Computed values

- VHf5Sr24O36 in P-1, no. 2: r²SCAN0 average volume per atom 15.3 Å³/atom
- Pb2Ba3O7 in I4/mmm, no. 139: r2SCAN average volume per atom 16.9 Å³/atom
- FeMnBiSrO6 in R3, no. 146: HSE06 average volume per atom 11.6 Å³/atom
- Al2Co3Sc in P-3m1, no. 164: PBEsol average volume per atom 12.3 Å³/atom
- alpha-elemental chromium, nonmagnetic calculation: r2SCAN average volume per atom 11.3 Å³/atom [observed: Cr (Im-3m): volume = 11.99 Å³/atom (diffraction)]
- Zr15ReO32 in P1: r2SCAN average volume per atom 11.3 Å³/atom
- Cu3Pd2Sr3 in Cmcm, no. 63: r2SCAN average volume per atom 24.0 Å³/atom
- FeNi5Al2 in Cmmm: r2SCAN average volume per atom 11.2 Å³/atom